{"formula": "fluorite-type PtSn2", "sg": "Fm-3m", "case": "(001)-plane biaxial strain: -1.6%", "xc": "DFT-PBE", "remark": "without LO-TO splitting", "ω_max(Γ) [1/cm]": 143}
{"formula": "tetragonal Te2MoO9", "sg": "P4/mmm", "case": "under 7.5 GPa pressure", "xc": "MS2", "mean density of states in a window of roughly ±0.4 eV centred on EF [states/eV per atom]": 0.114}
{"formula": "trigonal Zr4Al2CN", "sg": "P-3m1", "case": "lattice fixed to that of Ti4Al2CN", "xc": "DFT-PBE", "mean density of states in a window of roughly ±0.2 eV centred on EF [states/eV per atom]": 0.426}
{"formula": "HfTiW2Mo2", "sg": "Imm2", "case": "+2% biaxial strain in the (001) plane", "xc": "SevenNet-l3i5 (machine-learned potential)", "ΔE vs. the undeformed cell [meV atom⁻¹]": 8.418, "direction-averaged in-plane stress σip (positive for tension) [GPa]": 3.728}
{"formula": "CuInGeSe4", "sg": "I-4", "case": "+2% biaxial strain in the (001) plane", "xc": "PBE+D3(BJ)", "cell volume per atom [A^3/atom]": 25.5}
{"formula": "HfZr3Se8", "sg": "P-3m1", "case": "+1.5% biaxial strain in the (0001) plane, other dimensions held", "xc": "r²SCAN+rVV10", "ΔE vs. the undeformed cell [meV atom⁻¹]": 5.046, "direction-averaged in-plane stress σip (positive for tension) [GPa]": 2.045}
{"formula": "orthorhombic Al3P2As", "sg": "Pmm2", "case": "applied [001]–[100] shear of +2.4%", "xc": "DFT-PBEsol", "electron effective mass [m_0]": 0.30}
{"formula": "rhombohedral AgBi2", "sg": "R-3m", "xc": "DFT-PBE", "crystal density [g/cm^3]": 10.59, "mean nearest-neighbour distance [angstrom]": 3.105, "cell length a [angstrom]": 3.464, "unit cell dimension c [angstrom]": 23.82, "⟨d⟩ from the Bi site to its 12 NNs [angstrom]": 3.449}
{"formula": "cubic CeZrNi4", "sg": "F-43m", "xc": "DFT (LDA)", "mean density of states in a window of roughly ±0.2 eV centred on EF [states/eV per atom]": 1.480}
{"formula": "monoclinic ordered MgGe0.5Si0.5N2", "sg": "Pc", "case": "uniaxially strained by +1.5% along [010], zero transverse strain", "xc": "DFT-PBE", "calculated VBM–CBM gap [eV]": 3.15}
{"formula": "orthorhombic CdZnPbO4", "sg": "Pmma", "xc": "HSEsol", "calculated VBM–CBM gap [eV]": 1.02}
{"formula": "tetragonal ordered CdS0.5Se0.5", "sg": "P4/mmm", "case": "initial symmetry Pmm2", "xc": "PET-OMat-S (machine-learned potential)", "energy per atom referenced to the P4/mmm structure [meV atom⁻¹]": 0.00}
{"formula": "BaSrGe6", "sg": "Fm-3m", "xc": "PET-MAD-S 1.6 (machine-learned potential)", "lowest zone-center optical phonon frequency (negative if imaginary) [1/cm]": -166.1}
{"formula": "GaAlO3", "sg": "I4/mcm", "xc": "HSE06@PBE", "calculated VBM–CBM gap [eV]": 1.64, "experiment": "GaAlO3 (alloy, R-3c): band gap = 6.45 eV (film, XPS energy-loss onset)"}
{"formula": "rhombohedral Y3In2N5", "sg": "R-3m", "xc": "DFT-PBE", "electron effective mass [m_0]": 0.32}
{"formula": "rhombohedral CdCl2", "sg": "R-3m", "case": "(0001)-plane biaxial strain: +0.75%", "xc": "LDA (VWN)+SOC", "calculated VBM–CBM gap [eV]": 3.07, "experiment": "unstrained CdCl2 (R-3m): band gap = 6.4 eV (single crystal, near-normal-incidence reflectance)"}